Q: What does MACE-MPA-0 (machine-learned potential) give for Ta4NbMo3C4 [Pm]?
A: The bulk modulus is 270 GPa.

Task: estimate the PBEsol result for Hf4AgCu [C2/m] (under uniaxial strain of -1% in the [001] direction).
Answer: lattice constant a 11.82 Å, lattice constant b 3.166 Å, lattice constant c 6.288 Å, density 12.96 g/cm³, mean distance to the nearest neighbour 2.866 Å and shortest distance from Cu to its first shell of neighbours 2.847 Å

Q: What does PBEsol give for ordered NiSi0.25Ge0.75 [Pm] (+2% (100) biaxial strain) (remark: doubtful)?
A: The energy relative to the unstrained cell is 6.952 meV/atom.

Task: estimate the PBEsol result for ZrPdAuIn [P4mm].
Answer: computed band gap 0.0 eV

Q: What does PBE give for Si2GeC [P6_3mc] (+1.5% (0001) biaxial strain)?
A: The lattice constant a is 3.530 Å, the lattice constant c is 11.85 Å, the density is 3.659 g/cm³, the mean distance to the nearest neighbour is 2.066 Å, the shortest distance from Ge to its first shell of neighbours is 2.302 Å and the longest distance from Ge to its first shell of neighbours is 2.399 Å.

When SiC (R3m) is measured, the volume is 10.33 Å³/atom (diffraction).
Task: estimate the SevenNet-0 (machine-learned potential) result for SiC [Imm2].
Answer: volume 10 Å³ per atom

Q: What does PBEsol give for ordered Sn0.25Ge0.75Se2 [P-4]?
A: The mean electron effective mass is 0.35 electron masses.

Q: What does PBE give for Tl3I2Br [P-6m2]?
A: The volume is 43 Å³ per atom.

Q: What does LDA (VWN) give for Sn3S2Se4 [R3]?
A: The hole mass (harmonic mean over directions) is 0.604 m_e.

Q: What does rSCAN give for MgSiN2 [R3m] (-1.5% (0001) biaxial strain)?
A: The volume is 10 Å³ per atom.

Task: estimate the PW91 result for ordered TiPtGe0.5Si0.5 [P-4m2] (+1.5% (001) biaxial strain).
Answer: volume 18 Å³ per atom

Q: What does PBEsol give for MoAg [P2_1/m]?
A: The density of states within about 0.2 eV of the Fermi level is 0.527 states/eV per atom.